{"compound": "MgZnO2", "space_group": "P-4m2", "method": "PET-OMat-S (machine-learned potential)", "V/N [Å3/atom]": 12.3}
{"compound": "Ga5P4Sb", "space_group": "R3m", "method": "r²SCAN+rVV10", "V/N [Å3/atom]": 21.6}
{"compound": "Zr2Ba2AsP", "space_group": "Imma", "method": "HSE03", "V/N [Å3/atom]": 32.5}
{"compound": "PtVGe", "space_group": "P2_1/m", "system": "+3% biaxial strain in the (100) plane", "method": "PET-OMat-S (machine-learned potential)", "V/N [Å3/atom]": 15.2}
{"compound": "Ga4BaSi3", "space_group": "P4/mmm", "method": "vdW-DF-C09", "V/N [Å3/atom]": 20.5}
{"compound": "hexagonal-diamond germanium", "space_group": "P6_3/mmc", "system": "+1.2% biaxial strain in the (11-20) plane", "method": "r²SCAN", "V/N [Å3/atom]": 23.3, "experimental value": "unstrained Ge (Fd-3m): volume = 22.64 Å³/atom (298 K, diffraction)"}
{"compound": "ordered W0.25Mo0.75Se2", "space_group": "P-6m2", "method": "GFN1-xTB (tight binding)", "remark": "doubtful: it relaxed to a cell whose proportions differ from the given one's by over 8%", "V/N [Å3/atom]": 19.7}
{"compound": "Li3Lu2ScSe6", "space_group": "P-31m", "method": "WC", "V/N [Å3/atom]": 21.1}
{"compound": "Al4BAs3Sb2", "space_group": "R3m", "system": "at 1 GPa", "method": "r²SCAN", "V/N [Å3/atom]": 23.4}
{"compound": "RbPbSbCl6", "space_group": "P312", "system": "at 1.5 GPa", "method": "r²SCAN", "V/N [Å3/atom]": 32.2}
{"compound": "Li3As", "space_group": "Fm-3m", "method": "GGA-PBEsol", "V/N [Å3/atom]": 14.0, "experimental value": "Li3As (P63/mmc): volume = 16.27 Å³/atom (diffraction)"}
{"compound": "HfTi3Si2C6", "space_group": "P3m1", "method": "SOGGA11", "V/N [Å3/atom]": 12.7}
{"compound": "Cu2AgAsSe4", "space_group": "I-42m", "method": "MACE-MPA-0 (machine-learned potential)", "V/N [Å3/atom]": 23.5}
{"compound": "L12 Ni3Pt", "method": "r²SCAN+rVV10", "V/N [Å3/atom]": 11.8}
{"compound": "AuNa2KSe2", "space_group": "Pnnm", "method": "SevenNet-l3i5 (machine-learned potential)", "V/N [Å3/atom]": 28.3}
{"compound": "IrLaGe", "space_group": "I4_1md", "method": "PET-OMat-S (machine-learned potential)", "V/N [Å3/atom]": 23.1}
{"compound": "half-Heusler YNiBi", "space_group": "F-43m", "method": "r²SCAN", "V/N [Å3/atom]": 22.3}
{"compound": "plutonium trichloride", "space_group": "P6_3/m", "system": "+4.5% biaxial strain in the (0001) plane", "method": "GGA-PBEsol", "V/N [Å3/atom]": 25.1, "experimental value": "unstrained PuCl3 (P63/m): volume = 24.99 Å³/atom (diffraction)"}
{"compound": "Sr3AsFBr2", "space_group": "P4/mmm", "method": "r²SCAN", "V/N [Å3/atom]": 32.5}
{"compound": "Hg3CdSTe3", "space_group": "R3m", "method": "HSE", "V/N [Å3/atom]": 32.7}
{"compound": "PdKNaH2", "space_group": "I4mm", "method": "PET-OMAD-S (machine-learned potential)", "V/N [Å3/atom]": 17.9}
{"compound": "LiHfRhGe", "space_group": "F-43m", "method": "PET-MAD-S 1.6 (machine-learned potential)", "V/N [Å3/atom]": 15.0}
{"compound": "barium triselenide", "space_group": "Aea2", "method": "PBEsol+D3(BJ)", "V/N [Å3/atom]": 28.7, "experimental value": "BaSe3 (P-421m): volume = 28.15 Å³/atom (diffraction)"}
{"compound": "InWO4", "space_group": "P2_1/c", "system": "-2.4% uniaxial strain along [100]", "method": "GGA-PBEsol", "V/N [Å3/atom]": 12.0}
{"compound": "AlAu2", "space_group": "Fm-3m", "method": "MS2", "V/N [Å3/atom]": 18.2}
{"compound": "Al3GaN2Sb2", "space_group": "Cmm2", "method": "HSE", "V/N [Å3/atom]": 18.8}
{"compound": "W5AlTa4", "space_group": "P4/mmm", "system": "+1% biaxial strain in the (001) plane", "method": "OFR2", "V/N [Å3/atom]": 16.5}
{"compound": "AlZnScO4", "space_group": "R3m", "system": "+1.2% uniaxial strain along [0001]", "method": "MACE-MPA-0 (machine-learned potential)", "V/N [Å3/atom]": 11.2}
{"compound": "Ru2VZr", "space_group": "Fm-3m", "method": "optB88-vdW", "V/N [Å3/atom]": 15.6}
{"compound": "Pb2ZnO2BrCl", "space_group": "Cm", "method": "rVV10", "V/N [Å3/atom]": 21.6}
{"compound": "Bi2Ga2In3", "space_group": "C2/m", "method": "LDA", "V/N [Å3/atom]": 25.9}
{"compound": "Ti3Nb2Pd", "space_group": "P4/mmm", "method": "GGA-PBEsol", "V/N [Å3/atom]": 16.2}